Q: What does hybrid DFT (HSE06) give for B-phase vanadium(IV) oxide?
A: The theoretical energy gap is 1.22 eV.
Experiment gives VO2 (C2/m) a band gap of 0.6 eV (give or take 0.1, in a phase that strain holds, at an unstated temperature, by infrared spectroscopy and ellipsometry, on a twinned crystal).

Task: estimate the r2SCAN+U result for In2VO5 [Pna21] (remark: the magnetic order is undecided).
Answer: site magnetic moment (max.) 0.75 μ_B, magnetic polarization J 0.12 T and energy of the lowest non-ferromagnetic order relative to the ferromagnetic state 1 meV per magnetic atom

Task: estimate the DFT (r2SCAN) result for the (0001) face of La2Rh3Cu [R-3m] (remark: perhaps lowered by a distortion).
Answer: surface energy σ 1.35 J/m²

Q: What does DFT (r2SCAN) give for LaMg4Ni [Pmma]?
A: The incompressibility is 47 GPa.

Task: estimate the a Pourbaix diagram (r2SCAN, with tabulated energies of ions and oxides) result for PbZn11Mo12O48 [C2] (pH: 7).
Answer: Pourbaix decomposition energy at pH 7 and 1.23 V 0.07 eV atom⁻¹, proportion of atoms other than O and H forming aqueous or gaseous species at 1.23 V and pH 7 92 % and PBR based on oxygen-containing solid products (pH 7, 1.23 V) 0.1

Task: estimate the DFT (r2SCAN) result for the (10-11) face of Ti4VSi3 [P-31m].
Answer: WF 3.59 eV

Q: What does r2SCAN+rVV10 give for CuSn4S8 [F-43m]?
A: The magnetic moment is 0.00 μB per atom.

Task: estimate the r2SCAN+rVV10 result for SrZrTeO6 [P312].
Answer: shear modulus G 45 GPa and tensile modulus 118 GPa

Q: What does DFT (r2SCAN) give for monoclinic gallia?
A: The formation energy per atom is -2.09 eV atom⁻¹.
Experiment gives Ga2O3 (C2/m) a formation enthalpy of -1091 kJ/mol.

Q: What does HSE06+D3 give for ordered Cd0.5Zn0.5Te0.5Se0.5 [R3m]?
A: The magnetic moment is 0.00 μB per atom.

Q: What does DFT (r2SCAN) give for Be35PdSe36 [Cm]?
A: The shear modulus G is 39 GPa and the tensile modulus is 95 GPa.

Q: What does DFT (r2SCAN) give for rhombohedral antimony tritelluride [R-3m] (no spin)?
A: The formation energy per atom is -0.13 eV atom⁻¹.
Measurements on Sb2Te3 (rhombohedral, R-3m) find a formation enthalpy of -56.5 kJ/mol (298 K).

Q: What does r2SCAN+U give for MgMn2SnO6 [R3]?
A: The incompressibility is 170 GPa.

Q: What does r2SCAN+rVV10 give for Ag8Hg3AuGe4Te8S8 [P1]?
A: The formation energy per atom is -0.15 eV atom⁻¹.

Task: estimate the hybrid DFT (HSE06) result for Mg3NF3 [Pm-3m].
Answer: formation energy per atom -2.66 eV atom⁻¹

Task: estimate the DFT (r2SCAN) result for ScNi2Ge3 [I4/mmm].
Answer: average volume per atom 15.5 Å3/atom

Q: What does hybrid DFT (HSE06) give for In2(TeO3)3 [Pnma]?
A: The theoretical min. direct gap is 4.36 eV.

Task: estimate the G0W0@r2SCAN result for ordered CdTe0.75Se0.25 [I-42m].
Answer: theoretical G₀W₀ gap 1.66 eV

Task: estimate the DFT (r2SCAN) result for a neutral Mg vacancy defect (Vac_Mg) in ordered MgSe0.2S0.8 [R-3m] (Mg-rich).
Answer: defect formation enthalpy ΔHf 4.52 eV

Task: estimate the DFT (PBEsol) result for Y2Mo2C3 [C2/m].
Answer: incompressibility 168 GPa

Q: What does DFT (r2SCAN) give for Tb5Au2Bi [I4/mcm]?
A: The average volume per atom is 27.1 Å3/atom.

Q: What does DFT (r2SCAN) give for NdPtSi [I41md]?
A: The incompressibility is 123 GPa.

Task: estimate the DFT (r2SCAN) result for Bi16Sn15WO56 [P-1] (remark: the magnetic order is undecided).
Answer: magnetic moment 0.02 μB per atom

Q: What does DFT (r2SCAN) give for AcGaN [R-3m]?
A: The volumetric mass density is 8.14 g/cc, the E_hull (compound itself excluded from the hull) is -35 meV atom⁻¹, the cohesive energy Ec is 4.77 eV atom⁻¹ and the density of states at the Fermi level is 0.05 per eV per atom.

Q: What does DFT (r2SCAN) give for Ti2Zn3 [P4/m]?
A: The average volume per atom is 15.1 Å3/atom.

Q: What does DFT (r2SCAN) give for Sc4AgCd3 [P4/mmm]?
A: The average volume per atom is 21.4 Å3/atom.

Q: What does r2SCAN+rVV10 give for the (010) face of Sc4ZrO [C2/c]?
A: The WF is 3.52 eV.

Task: estimate the r2SCAN+rVV10 result for Sr8Cu3In4N5 [Immm].
Answer: Wulff shape elongation 1.05, particle flatness (Wulff model) 1.04, Wulff area fraction of the main facet family 28 %, Wulff-averaged surface energy 0.86 J/m², nanoparticle formation energy (size 5 nm) -0.500 eV atom⁻¹ and Wadell sphericity of the Wulff polyhedron 0.91

Q: What does DFT (r2SCAN) give for BiCu2O4 [I41/a]?
A: The theoretical min. direct gap is 0.35 eV.

Q: What does DFT (r2SCAN) give for W4B3 [C2/m]?
A: The volumetric mass density is 15.84 g/cc, the E_hull (compound itself excluded from the hull) is 106 meV atom⁻¹, the cohesive energy Ec is 7.43 eV atom⁻¹ and the density of states at the Fermi level is 0.45 per eV per atom.

Q: What does DFT (r2SCAN) give for the (10-2) face of Ti11O18 [P1]?
A: The surface energy σ is 1.21 J/m².

Q: What does the study of doping limits (r2SCAN+rVV10, against HSE06's band edges) give for SrAg2SiS4 [I222]?
A: The n-type Fermi-level pinning position below the conduction band edge is 1.452 eV and the Fermi-level limit for hole doping, measured upward from the top of the valence band is -1.12 eV.